First-principles data

* cubic boron nitride, missing N atom: HSE06 (remark: v_N can rearrange into a lower defect) net spin moment (charge +3) 0 μB, net spin moment (charge +2) 1 μB, net spin moment (charge +1) 0 μB, net spin moment (charge 0) 1 μB, net spin moment (charge -1) 0 μB
* ZnRhV(100) surface (P4/nmm, No. 129), outermost layer a half layer of ZnRhV, subsurface ZnRhV: r2SCAN outer atoms move out from slab middle (V) -0.10 Å, outer atoms move out from slab middle (Rh) 0.20 Å, outer atoms move out from slab middle (Zn) -0.03 Å
* LiNbO3-type magnesium titanate, Nb on the Ti site: HSE06 transition level above valence band (+1/0) 4.40 eV, transition level below conduction band (+1/0) 0.71 eV
* tetragonal PTO (P4mm, No. 99), interstitial H atom, at the defect's most favorable μ limit: r²SCAN with HSE06 band edges formation energy with Fermi level at valence band top (charge +1) -0.54 eV, formation energy with Fermi level at valence band top (charge -1) 4.89 eV
* wurtzite aluminum nitride, S on the N site next to Zr on the Al site: r2SCAN binding energy (positive if they attract) (S_N(+1) + Zr_Al(+1) → S_N–Zr_Al(+2)) -0.76 eV, binding energy (positive if they attract) (S_N(+1) + Zr_Al(0) → S_N–Zr_Al(+1)) 0.38 eV, binding energy (positive if they attract) (S_N(+1) + Zr_Al(-1) → S_N–Zr_Al(0)) 1.23 eV, binding energy (positive if they attract) (S_N(0) + Zr_Al(-1) → S_N–Zr_Al(-1)) 0.94 eV
* Fe4Ba5S11(100) surface (Pmn2_1, No. 31), outermost layer S, subsurface Ba and BaS, from the bulk band edges: r²SCAN+rVV10 electron affinity 3.61 eV
* Rb3Ta(O2)4 (rubidium tetraperoxotantalate) (I-42m, No. 121), (110) face, outermost layer a half layer of Rb, subsurface O, from the bulk band edges: r2SCAN ionization energy 4.04 eV
* MoTe3 (P21/c): r²SCAN+rVV10 layer electron affinity 4.68 eV, layer thickness between outermost nuclei 4.14 Å, layer spacing in the crystal 7.22 Å, shortest contact between layers 3.85 Å
* C10H8CdCl2N2 (Pban): r²SCAN+rVV10 nearest neighbours (H–C) 1.08 Å, nearest neighbours (N–C) 1.34 Å, nearest neighbours (C–C) 1.38 Å, nearest neighbours (N–Cd) 2.34 Å, nearest neighbours (H–Cl) 2.59 Å
* 6R-tantalum disulfide(0001) surface (R3m, No. 160), outermost layer S, subsurface Ta, S, S, Ta and S: r²SCAN+rVV10 work function 5.99 eV; vs expt.: TaS2 (P63/mmc): work function = 5.6 eV
* CuLiCO3 (P2_1/c, No. 14), missing O atom, on the 4e position, fractional coordinates 0.44, 0.74, 0.62: DD-RSH-CAM (remark: further charges may be stable) transition level above valence band (+1/0) 2.08 eV, transition level below conduction band (+1/0) 3.45 eV
* Al2O3 (Pna21), interstitial H, in the growth that favours it most: r²SCAN with HSE06 band edges formation energy with Fermi level at valence band top (charge +1) -2.34 eV, formation energy with Fermi level at valence band top (charge -1) 7.42 eV
* SnMgAsP (I2_12_12_1, No. 24), missing As atom: r²SCAN+rVV10 with HSE06 band edges zero phonon line (hole capture at charge -1) 0.86 eV, relaxation energy (hole capture at charge -1) 0.26 eV, mean phonon energy (hole capture at charge -1) 17 meV, lower bound on the Huang Rhys factor (hole capture at charge -1) 15.9, classical barrier to nonradiative capture (hole capture at charge -1) 0.34 eV, emission peak if radiative (hole capture at charge -1) 0.60 eV
* Zn4TeSe3(100) surface (P-43m, No. 215), outermost layer a half layer of Zn, subsurface 2 Se, from the bulk band edges: HSE06 ionization energy 5.81 eV
* Sr3B2S6 (C2/c): r2SCAN energy above hull 0.0 meV/atom, cohesive energy 4.84 eV/atom, density 3.07 g/cm³
* zinc-blende GeSi (F-43m, No. 216), Au on the Ge site, at the defect's most favorable μ limit: r²SCAN with HSE06 band edges (remark: further charges may be stable) formation energy with Fermi level in mid gap 1.36 eV
* Ca5Si2N6 (C2/m, No. 12), neutral missing Ca atom, 4h site at (0, 0.24, 0.5), Ca-rich conditions: r2SCAN unrelaxed formation energy 6.60 eV
* Ag5PO4Se(001) surface (P4/nmm, No. 129), outermost layer Se, subsurface 4 Ag: r2SCAN surface energy 0.35 J/m2
* PtSi (P4/nmm), (001) surface, ending in Pt over Si: r2SCAN tensile surface stress averaged over directions 2.5 N/m
* Zr4Ir2N (Fd-3m), (111) surface, ending in Ir over 3 Zr: r2SCAN work function 3.72 eV
* LaHIBr (R3m, No. 160): r²SCAN+rVV10 volume 27.7 Å³/atom
* rhombohedral cobalt hexafluorozirconate(01-12) surface (R-3, No. 148), outermost layer a half layer of F, subsurface 2 F and CoZr: r²SCAN+U outer atoms move out from slab middle (F) 0.01 Å
* CdMgSe2 (P3m1, No. 156), Se-on-Cd antisite: r²SCAN+rVV10 with HSE06 band edges (remark: further charges may be stable) emission width at 300 K (electron capture at charge +1) 0.43 eV
* A15 AuZr3(110) surface, outermost layer Au, subsurface Zr: r2SCAN work function 4.18 eV
* CrOCl (chromium(III) oxychloride) (Pmmn, No. 59): r²SCAN+U+rVV10 exfoliation energy 15.2 meV/Å², exfoliation energy 31 meV/atom, layer ionisation energy 6.83 eV, layer electron affinity 4.85 eV
* AlGaP2 (R3m, No. 160), Al-on-Ga antisite, at the defect's most favorable μ limit: r²SCAN with HSE06 band edges formation energy with Fermi level in mid gap 0.00 eV
* RbSO2F (rubidium fluorosulfite) (P2_1/m, No. 11), (10-1) face, outermost layer S, subsurface 2 O, from the bulk band edges: HSE06 electron affinity 1.61 eV
* Ti3Mg2O8 (P6_3mc, No. 186), Nb on the Ti site: r²SCAN with HSE06 band edges (remark: further charges may be stable) emission width at 300 K (hole capture at charge 0) 0.65 eV
* DyPSe3S (P-1, No. 2), native Dy interstitial, at the defect's most favorable μ limit: r²SCAN+rVV10 with HSE06 band edges (remark: further charges may be stable) formation energy with Fermi level at valence band top (charge +3) 0.21 eV, formation energy with Fermi level at valence band top (charge +2) 0.86 eV, formation energy with Fermi level at valence band top (charge +1) 1.46 eV, formation energy with Fermi level at valence band top (charge 0) 3.26 eV
* Mg0.938Mn0.062Te (P6_3mc, No. 186), randomly substituted solid solution: r²SCAN+rVV10 formation energy -1.00 eV/atom
* LiCa2C3H (P4/mbm), H vacancy, in the growth that favours it most: r²SCAN with HSE06 band edges formation energy with Fermi level at valence band top (charge +1) -0.25 eV, formation energy with Fermi level at valence band top (charge 0) 0.20 eV, formation energy with Fermi level at valence band top (charge -1) 1.55 eV
* ScNbO4 (scandium niobate) (Pnc2, No. 30), Zr on the Sc site: r²SCAN with HSE06 band edges (remark: further charges may be stable) emission width at 300 K (hole capture at charge 0) 0.62 eV